Simulation summary

Bi2O3 (space group Fdd2, orthorhombic) | GLLB-SC | computed band-gap energy 3.11 eV [expt.: Bi2O3 (phase not stated): band gap = 2.8 eV (n-type)]
WMoO4 (space group Cmmm), +1.5% uniaxial strain along [010] | DFT-PBE | computed band-gap energy 0.00 eV
layered perovskite TiLaKO4, +1.6% (001) biaxial strain, out-of-plane dimension fixed | hybrid DFT (HSE06) | computed band-gap energy 4.01 eV [expt.: unstrained TiLaKO4 (P4/nmm): band gap = 4.09 eV (powder)]
Mo3S4Se2, two-dimensional structure | DFT-PBE | computed band-gap energy 1.79 eV
15R-SiC (space group R3m), +1% biaxial strain in the (0001) plane, other dimensions held | hybrid DFT (HSE06) | computed band-gap energy 2.85 eV [expt.: unstrained SiC (15R, R3m): band gap = 3.0 eV (indirect)]
A15-type V3Ge, lattice parameters set to V3Si values | DFT (r2SCAN) | computed band-gap energy 0.00 eV [expt.: unstrained V3Ge (Pm-3n): band gap = 0 eV (a metal, no gap)]
CuPt-ordered GaAlAs2 (space group R3m), +2% biaxial strain in the (0001) plane | HSE06@PBE | computed band-gap energy 0.92 eV
niningerite (MgS) | HSE06@PBE | computed band-gap energy 3.90 eV
NaGa3Al (space group P6/mmm) | DFT-PBE | computed band-gap energy 0.00 eV
In6Au4Rb (space group P-6m2, hexagonal) | vdW-DF | computed band-gap energy 0.00 eV
1T-SnSe2 (space group P-3m1), +1.5% biaxial strain in the (0001) plane | PBEsol0 | computed band-gap energy 1.34 eV [expt.: unstrained SnSe2 (trigonal, P-3m1): band gap = 0.97 eV (indirect)]
hexagonal WO3 (space group P6/mmm, hexagonal) | HSE06@PBE | computed band-gap energy 2.19 eV [expt.: WO3 (P6/mmm): band gap = 2.81 eV (nanostructure, UV-vis diffuse reflectance)]
ZnMg3O4 (space group Pmm2, orthorhombic), (010)-plane biaxial strain: +0.75% | mBJ | computed band-gap energy 3.75 eV
cubic perovskite AlLaO3, (111)-plane biaxial strain: +1% | HSE03 | computed band-gap energy 4.49 eV [expt.: unstrained AlLaO3 (phase not stated): band gap = 5.8 eV]
GeSiO4 (space group I41md, tetragonal) | HSE06@PBE | computed band-gap energy 4.49 eV
AlGaIn2O6 (space group R3, rhombohedral) | PBE+D3 | computed band-gap energy 1.90 eV
tetragonal ZrOS, ε_[110] = -3%, uniaxial | GW (G0W0@PBE) | computed band-gap energy 1.54 eV
SrPbAsI (space group Pmm2), at 0.5 GPa | DFT-PBE (remark: doubtful: the gap is so narrow that the bands may be crossed or inverted) | computed band-gap energy 0.12 eV
CuNa3I4 (space group R-3m, rhombohedral), external pressure of 0.5 GPa | HSEsol | computed band-gap energy 3.29 eV
rocksalt CsF | HSEsol+SOC | computed band-gap energy 7.17 eV [expt.: band gap = 9.9 eV (rocksalt)]
antiperovskite GaFe3N, FM | DFT-PBEsol | computed band-gap energy 0.00 eV
AlIn2PAs2 (space group Cm, monoclinic) | HSE06@PBE | computed band-gap energy 1.56 eV
CaBaF4 (space group P4/mmm, tetragonal), (001)-plane biaxial strain: +1% | DFT-PBE | computed band-gap energy 6.17 eV
1T-HfS2 (space group P-3m1), +3% biaxial strain in the (0001) plane | PBE0 | computed band-gap energy 2.62 eV [expt.: unstrained HfS2 (P-3m1): band gap = 1.9 eV]
CuFeBr4 (space group Cmmm) | rSCAN | computed band-gap energy 0.00 eV
Na3SbSeS3 (space group R3m, rhombohedral), (0001)-plane biaxial strain: -2.25% | HSE06@PBE | computed band-gap energy 2.79 eV
α-Sr3P2O8, ε_[11-20] = -1%, uniaxial | DFT (r2SCAN) | computed band-gap energy 6.46 eV
nevskite (BiSe) (space group P-3m1, trigonal), (0001)-plane biaxial strain: -1.6% | PBE+D3(BJ) | computed band-gap energy 0.00 eV
Ba3Si2 (space group P43212, tetragonal) | DFT-PBEsol | computed band-gap energy 0.37 eV
Cs2PtCl6 (space group Fm-3m), +1.5% uniaxial strain along [001], other dimensions held | HSEsol | computed band-gap energy 3.43 eV [expt.: unstrained Cs2PtCl6 (Fm-3m): optical gap = 2.16 eV (powder)]
In4Te2SeS (space group P3m1, trigonal), under +6.75% shear between [0001] and [1-100] | B3LYP (remark: doubtful: the step to a band edge, which was taken from another method's bands, may not hold here) | computed band-gap energy 0.91 eV
ZrSSe, sheet | LDA (VWN) | computed band-gap energy 0.64 eV